First-principles data

| Formula | Symmetry | System | Method | Remark | Result | experimental value |
|---|---|---|---|---|---|---|
| CsKS | F-43m | - | PBEsol | - | lattice constant a 7.713 Å; density 2.954 g/cm³; mean distance to the nearest neighbour 3.340 Å; shortest distance between two atoms 3.340 Å | - |
| OZn(10-10) surface | - | 5.6 Å film | HSE06@PBE | - | calculated smallest direct gap 3.003 eV | bulk OZn (wurtzite, P63mc): band gap 3.37 eV |
| chalcopyrite CuAlS2 | I-42d | neutral Al-on-Cu antisite, 32-atom cell | PBEsol | - | mean outward shift of the defect site's first shell of neighbours 0.025 Å; largest shift of a host atom 0.086 Å | - |
| B1 InN(001) surface | - | 9.3 Å film | PBE | doubtful: it includes the strain energy of another functional's geometry | surface energy 0.7 J/m2 | - |
| C5Ta4Zr | C2/m | - | PBEsol | - | elastic Debye temperature 613.1 K | - |
| GaIn2N4Sc | P3m1 | neutral In vacancy (V_In) (site 1 of 2), 32-atom cell | PBE0 | - | calculated gap between filled and empty levels 0.983 eV; net spin moment of the cell 3 μB; largest spin moment on one atom 0.583 μB | - |
| PtIr2PdGe2Si2 | Pm | - | PW91 | - | calculated band gap 0.0 eV | - |
| ordered Hf0.5Zr0.5O2 | Pc | - | RPBE | doubtful: it includes the strain energy of another functional's geometry | energy of formation -3.2 eV/atom | - |
| CSi3 | P-4m2 | B at the C position (B_C), 1 in 8 | PBE | - | substitution energy -0.5 eV | - |
| rock-salt HfN | - | S at the N position (S_N), 12.5% S | PBE | - | density of states within about 0.4 eV of the Fermi level 0.277 states/eV per atom | - |
| Cs2I6Sn double perovskite(111) surface | - | 13.9 Å film | revPBE+D3(BJ) | - | surface energy 0.2 J/m2 | - |
| HgMg3Zn2S4Se2 | Cm | - | r²SCAN | - | hole mass (harmonic mean over directions) 0.543 m_e; energy of mixing from HgZn5S4Se2 and HgMg5S4Se2 in the Cm structure 12.00 meV/atom | - |
| O6Si2Ti | C222 | neutral Si vacancy (V_Si), 36-atom cell | LDA | - | calculated widest gap near the Fermi level 2.657 eV; calculated gap between filled and empty levels 2.657 eV | - |
| Ru2Si3WZr3 | Amm2 | Hf at the Zr position (Hf_Zr) (site 1 of 2), 16.7% Hf | PBEsol | - | lattice constant a 3.490 Å; lattice constant b 11.78 Å; lattice constant c 6.901 Å; mean distance from the doped site to its 11 nearest neighbours 2.854 Å; change in volume per atom -0.384 % | - |
| SbY | Immm | - | PBEsol | - | volume 29 Å³/atom | SbY (Fm-3m): volume 29.28 Å³/atom (diffraction) |
| Sr2TiSnO6 | I4/m | (100) surface, 5.6 Å film | PBEsol | - | ionization energy 5.5 eV | - |
| InSn | Pm-3m | Ge substituting for In, 1 in 16 | revPBE+D3(BJ) | doubtful | density of states within about 0.4 eV of the Fermi level 0.427 states/eV per atom | - |
| GeO6Si2 | C2 | Ag at the Ge position (Ag_Ge), 1 in 4 | r²SCAN | - | net spin moment of the cell 1 μB; largest spin moment on one atom 0.293 μB | - |
| Ge4Si4Ti3Zr | C222 | - | r²SCAN+rVV10+SOC | doubtful: it includes the strain energy of another functional's geometry | energy of mixing from TiGeSi and ZrGeSi in the F222 structure 16.91 meV/atom | - |
| BN | P-6m2 | two-dimensional crystal, 1 layer | PBE | - | electron affinity 1.2 eV | BN (cubic, F-43m): electron affinity -0.3 eV |
| rutile O2Sn | - | F at the O position (F_O), under +3% of biaxial strain in the (001) plane, 25% F | PBE | - | lattice constant a 4.965 Å; lattice constant c 3.401 Å; mean distance from the doped site to its 3 nearest neighbours 2.269 Å; change in volume per atom 6.664 % | - |
| Bi4Sb2Te9 | - | Ti at the Sb position (Ti_Sb) in a sheet, 1 in 4 | r²SCAN | doubtful: it includes the strain energy of another functional's geometry | substitution energy -1.4 eV | - |
| cuprostibite (Cu2Sb) | - | (001) face, 12.3 Å film | LDA | doubtful: it includes the strain energy of another functional's geometry | surface energy 0.7 J/m2 | - |
| Co2Rh | P-3m1 | - | PBE | without LO-TO splitting | top optical phonon 272 cm-1 | - |